Computed values

RhCoF6 (space group R-3) by DFT (r2SCAN) => lattice constant a 4.913 Å, lattice constant c 13.51 Å, density 4.867 g/cm³, mean distance to the nearest neighbour 1.943 Å
Sc5Co4Ga (space group P4/mmm) by DFT (r2SCAN) => lattice constant a 3.176 Å, lattice constant c 16.16 Å, density 5.402 g/cm³, mean distance to the nearest neighbour 2.728 Å
Zn4NiPtScLa (space group Amm2) by DFT (r2SCAN) => lattice constant a 7.538 Å, lattice constant b 3.937 Å, lattice constant c 9.621 Å, density 8.132 g/cm³, mean distance to the nearest neighbour 2.541 Å
SrH4O2Br2 (space group C2/m) by DFT (PBEsol) (remark: doubtful) => lattice constant a 9.680 Å
AlTi2O5 (space group Cmcm) by DFT (r2SCAN) => lattice constant a 3.774 Å, lattice constant b 9.488 Å, lattice constant c 9.659 Å, density 3.893 g/cm³, mean distance to the nearest neighbour 1.889 Å
ordered Sc2Te0.75Se2.25 (space group C2), +3% biaxial strain in the (010) plane by hybrid DFT (HSE06) => lattice constant a 11.44 Å, lattice constant b 7.725 Å, lattice constant c 13.32 Å, density 4.516 g/cm³, mean distance to the nearest neighbour 2.718 Å, shortest distance from Te to its first shell of neighbours 2.868 Å
SnHfO4 (space group P-4m2), at 6 GPa by DFT (r2SCAN) => lattice constant a 3.534 Å, lattice constant c 5.239 Å, density 9.166 g/cm³, mean distance to the nearest neighbour 2.025 Å, shortest distance from Sn to its first shell of neighbours 2.030 Å, longest distance from Sn to its first shell of neighbours 2.030 Å
Mn5GdP3 (space group Cmcm) by PBE+U => lattice constant a 3.743 Å, lattice constant b 11.92 Å, lattice constant c 10.93 Å
GaAuLaCa (space group F-43m) by DFT (r2SCAN) => lattice constant a 7.424 Å, density 7.234 g/cm³, mean distance to the nearest neighbour 3.215 Å
Sc3C2Ge (space group P63/mmc), -1.5% biaxial strain in the (11-20) plane by DFT (PBEsol) => lattice constant a 3.231 Å, lattice constant c 19.45 Å, density 4.306 g/cm³, mean distance to the nearest neighbour 2.353 Å, shortest distance from Ge to its first shell of neighbours 2.961 Å, longest distance from Ge to its first shell of neighbours 3.306 Å
Ba2BiSbO6 (space group R-3) by hybrid DFT (HSE06) => lattice constant a 6.067 Å, lattice constant c 14.71 Å, density 7.452 g/cm³, mean distance to the nearest neighbour 2.181 Å [lab value: a = 6.059, c = 14.781 Å (diffraction)]
Co2C (space group Pnnm), +1.6% uniaxial strain along [001] by DFT (r2SCAN) => lattice constant a 4.297 Å, lattice constant b 4.308 Å, lattice constant c 2.906 Å, density 8.018 g/cm³, mean distance to the nearest neighbour 1.878 Å, shortest distance from C to its first shell of neighbours 1.878 Å [lab value: Co2C (Pnnm): a = 4.465 Å (powder, on the paper's own axes); unstrained Co2C (Pnnm): density = 7.67 g/cm³ (X-ray density)]
V2Ti3N4 (space group C2/m), at 4 GPa by DFT (r2SCAN) => lattice constant a 9.712 Å, lattice constant b 2.933 Å, lattice constant c 7.340 Å, density 5.666 g/cm³, mean distance to the nearest neighbour 2.018 Å
C6H8Al2O4 (space group P-1), at 3 GPa by rVV10 => lattice constant a 4.944 Å, lattice constant b 4.892 Å, lattice constant c 7.489 Å, density 1.879 g/cm³, mean distance to the nearest neighbour 1.156 Å, shortest distance from Al to its first shell of neighbours 1.749 Å
KBrI6 (space group R-3m) by DFT (PBEsol) => lattice constant a 12.16 Å, lattice constant c 8.672 Å, density 3.952 g/cm³, mean distance to the nearest neighbour 2.903 Å
W2NbTa3C3 (space group P3m1) by DFT (r2SCAN) => lattice constant a 3.097 Å, lattice constant c 14.48 Å, density 14.35 g/cm³, mean distance to the nearest neighbour 2.159 Å